Computed values

crystal & space group & case & functional & remark & result & measured \\
\hline
NbPd & - & thin film exposing the (100) face, about 9 Å thick (on the ordered crystal's own axes), with Hf for the outermost Nb & DFT (PBEsol) & - & average DOS within approximately ±0.2 eV of the Fermi level 0.688 states/eV per atom & - \\
NbSn$_4$S$_8$Se$_2$ & No. 164 & Sb incorporated on the Sn sublattice (next to 3 S and 3 Se), 1 in 16 & rVV10 & - & average DOS within approximately ±0.4 eV of the Fermi level 0.256 states/eV per atom & - \\
Ga5AlN6 & Pmm2 & neutral N vacancy (site 4 of 4), 48-atom cell, from the pure elements & DFT (r2SCAN) & - & energy of formation 4.31 eV & - \\
Ag$_2$HgBr$_2$I$_2$ & No. 3 & - & evGW0@r2SCAN & - & computed maximum gap around the Fermi energy 2.399 eV; computed ε(lowest unoccupied) − ε(highest occupied) 2.399 eV & - \\
(010)-oriented RuCo$_5$Al$_6$ surface & No. 65 & 12.1 Å film & SevenNet-0 (machine-learned potential) & - & γ$_{surf}$ 2.15 J m⁻² & - \\
Si$_7$C & No. 121 & neutral Si vacancy (site 1 of 3), 32-atom cell, Si-rich & SOGGA & - & energy of formation 3.29 eV & - \\
Sn$_2$Ge$_2$SeTe$_3$ & No. 160 & neutral Se-on-Sn antisite defect (3-fold site), 32-atom cell, from the pure elements & MACE-MPA-0 (machine-learned potential) & - & energy of formation 1.16 eV & - \\
(100)-oriented Rb$_2$N$_3$I surface & No. 127 & 6.2 Å film & MS1 & - & conduction band minimum below the vacuum level 1.04 eV & - \\
CoPdAs$_6$ & No. 12 & neutral O in an interstitial position, 32-atom cell & hybrid DFT (HSE06) & doubtful & average DOS within approximately ±0.4 eV of the Fermi level 0.286 states/eV per atom & - \\
(11-20)-oriented Nb$_2$VWC$_3$ surface & No. 160 & 7.7 Å film & BEEF-vdW & - & average DOS within approximately ±0.2 eV of the Fermi level 0.541 states/eV per atom & - \\
rhombohedral Bi$_2$Se$_3$ & - & Ca incorporated on the Bi sublattice, 1 in 14 & HSE06+D3(BJ) & - & computed maximum gap around the Fermi energy 1.000 eV; computed ε(lowest unoccupied) − ε(highest occupied) 0.000 eV & undoped Bi2Se3 (rhombohedral, R-3m): band gap = 0.3 eV (single crystal) \\
(001)-oriented γ-MnO$_2$ surface & No. 12 & 10.5 Å film & DFT (LDA) & not the ground state & conduction band minimum below the vacuum level 6.92 eV & MnO2 (β, P42/mnm): electron affinity = 5.29 eV (pyrolytic, high vacuum after heat treatment) \\
(110)-oriented Ge$_2$SbTe$_4$ surface & No. 12 & 7.8 Å film & hybrid DFT (HSE06) & - & average DOS within approximately ±0.2 eV of the Fermi level 0.398 states/eV per atom & - \\
Hf4Ru7Ge6 & Im-3m & neutral Ru vacancy (12-fold site), 34-atom cell & DFT (r2SCAN) & - & average outward relaxation of the first-neighbor shell around the defect -0.030 Å; maximum host-atom displacement 0.103 Å & - \\
GeC & No. 194 & - & r2SCAN+rVV10 & - & lattice parameter a 3.214 Å; unit-cell edge length c 7.196 Å & - \\
IrCuB & Fdd2 & neutral Cu interstitial, 24-atom cell & DFT (r2SCAN) & - & average DOS within approximately ±0.4 eV of the Fermi level 0.235 states/eV per atom & - \\
PtPbAsO$_6$ & No. 149 & neutral Pb interstitial, 27-atom cell & DFT (PBEsol) & - & maximum host-atom displacement 0.397 Å & - \\
GaAl$_4$N$_5$ & No. 71 & - & PET-OMAD-S (machine-learned potential) & - & E$_{form}$ -1.14 eV/atom & - \\
WReS$_4$ & No. 59 & 2D sheet, 1 layer & hybrid DFT (HSE06) & - & average DOS within approximately ±0.2 eV of the Fermi level 0.395 states/eV per atom & - \\
(010)-oriented Ag$_2$GeTe$_3$ surface & No. 9 & 6.7 Å film & DFT (PBEsol) & - & γ$_{surf}$ 0.29 J m⁻² & - \\
Na$_3$GaF$_6$ & No. 148 & Ge incorporated on the Ga sublattice, 1 in 4 & DFT (r2SCAN) & - & lattice parameter a 5.634 Å; unit-cell edge length c 13.68 Å; average distance from the impurity site to the 6 nearest atoms 1.976 Å; per-atom volume change ΔV/V$_0$ 0.474 % & - \\
(010)-oriented wurtzite-derived orthorhombic ZnSnN$_2$ surface & No. 33 & 10.1 Å film & DFT (r2SCAN) & - & ionization energy 5.61 eV & - \\
MnO & No. 166 & Bi incorporated on the Mn sublattice, under -3.6% of biaxial strain in the (0001) plane, 1 in 14 & DFT (r2SCAN) & doubtful: the moment doesn't fit the electron count, so bands are partly filled on this k-mesh & total magnetic moment per cell 5.435 Bohr magnetons; maximum local spin moment 4.393 Bohr magnetons & - \\
Ta$_6$NbWC$_8$ & No. 71 & neutral Nb-on-Ta antisite defect (site 2 of 3), 32-atom cell, from the pure elements & TM & doubtful: it includes the strain energy of another functional's geometry & energy of formation 0.02 eV & - \\
(11-20)-oriented MgCuP surface & No. 186 & 9.9 Å film & hybrid DFT (HSE06) & doubtful: the cells may differ in a second way, such as a distortion that only some of them made, so their differences needn't come from the stated change & γ$_{surf}$ 0.69 J m⁻² & - \\
Mg$_2$AuGa$_2$ & No. 12 & Li incorporated on the Au sublattice, 1 in 6 & DFT (PBEsol) & - & energy of substitution 0.87 eV & - \\
MgZrGa$_6$ & No. 123 & Cd incorporated on the Ga sublattice (site 2 of 2), 1 in 24 & DFT (r2SCAN) & - & average DOS within approximately ±0.4 eV of the Fermi level 0.339 states/eV per atom & - \\
(001)-oriented Ti$_6$CrGa$_5$ surface & No. 71 & 12.0 Å film & SevenNet-0 (machine-learned potential) & - & γ$_{surf}$ 1.43 J m⁻² & - \\
TaMoCo5Al & Amm2 & - & r2SCAN+rVV10 & - & cell volume per atom 11.8 A^3/atom & - \\
AsP & No. 11 & 2D sheet, 2 layers & r2SCAN+D3(BJ) & - & computed E$_g$ 1.24 eV & bulk AsP (alloy, Cmce): band gap = 0.23 eV (FTIR absorption) \\
Ta2Nb2W7Mo & P3m1 & Zr substituting for Nb (14-fold site), 1 in 6 & GAM & - & average DOS within approximately ±0.4 eV of the Fermi level 0.573 states/eV per atom & - \\
Nb$_{12}$CuPb$_3$ & No. 202 & - & DFT (PBEsol) & - & average DOS within approximately ±0.4 eV of the Fermi level 1.233 states/eV per atom; mixing enthalpy with respect to Pm-3n Nb$_3$Cu and Pm-3n Nb$_3$Pb 28.60 meV atom⁻¹ & - \\